Computed values

formula & symmetry & case & functional & volume [Å³/atom] & expt. \\
\hline
La$_{4}$SnPbO$_{10}$ & P2/m & - & HSE06 & 13.8 & - \\
2H-CuAlO2 & P63/mmc & - & PBEsol & 9.9 & volume = 9.99 Å³/atom (diffraction) \\
Li$_{3}$CuCl$_{4}$ & R3m & - & PET-MAD-S 1.6+D3(BJ) (machine-learned potential) & 19.5 & - \\
dhcp Al & P63/mmc & +2.25% biaxial strain in the (0001) plane & EAM (force field) & 17.1 & unstrained Al (Fm-3m): volume = 16.60 Å³/atom (diffraction) \\
Sr$_{2}$CuN$_{2}$O$_{8}$ & C2/m & - & r²SCAN & 12.9 & - \\
Be$_{2}$Pb$_{3}$S$_{3}$Se$_{2}$ & Imm2 & - & PBEsol & 22.4 & - \\
HfCr$_{3}$Al$_{2}$C$_{2}$ & P3m1 & - & PBEsol & 12.1 & - \\
Cu$_{2}$TlBSe$_{4}$ & Ama2 & - & PET-OMat-S (machine-learned potential) & 21.7 & - \\
VCrIr$_{6}$ & P4/mmm & - & PBEsol & 13.6 & - \\
Hg3Ag & Pmm2 & - & HSE06 & 22.1 & - \\
Ca$_{2}$MgTl$_{4}$Al$_{2}$ & P$\bar{1}$ & - & PET-OMAD-S (machine-learned potential) & 24.6 & - \\
Mn$_{2}$CuGa & F$\bar{4}$3m & - & PET-OMat-S (machine-learned potential) & 12.8 & - \\
NiMn2TiO6 & R3 & - & r²SCAN & 10.0 & - \\
Sr2Os4GeP3 & Amm2 & at 3 GPa & PBEsol & 17.3 & - \\
GaSbSe & Cm & - & r²SCAN+rVV10 & 29.4 & - \\
rhombohedral UCaO$_{4}$ & - & - & r²SCAN & 12.7 & - \\
Au2CoGeS4 & Pmn21 & spins alternating (001) planes & r²SCAN & 21.0 & - \\
Ni$_{2}$CuGa & P4/mmm & - & LDA & 10.9 & - \\
Si$_{2}$HCl$_{5}$ & P2$_{1}$/c & under 0.5 GPa pressure & vdW-DF2 & 25.1 & - \\
HfTi$_{3}$C$_{2}$N$_{2}$ & Pmmm & - & r²SCAN & 10.5 & - \\
ScY$_{2}$Ga$_{2}$N$_{5}$ & Imm2 & - & PBEsol & 14.4 & - \\
Ag2InGaSeTe3 & Cm & Cm order with 50% unlike pairs & PBEsol & 30.0 & - \\
CdO & Fm$\bar{3}$m & +1.6% (001) biaxial strain & r²SCAN & 13.4 & unstrained CdO (Fm-3m): volume = 12.94 Å³/atom (diffraction) \\
tetragonal GeS$_{2}$ & I$\bar{4}$2d & - & PBEsol & 23.4 & volume = 22.88 Å³/atom (diffraction) \\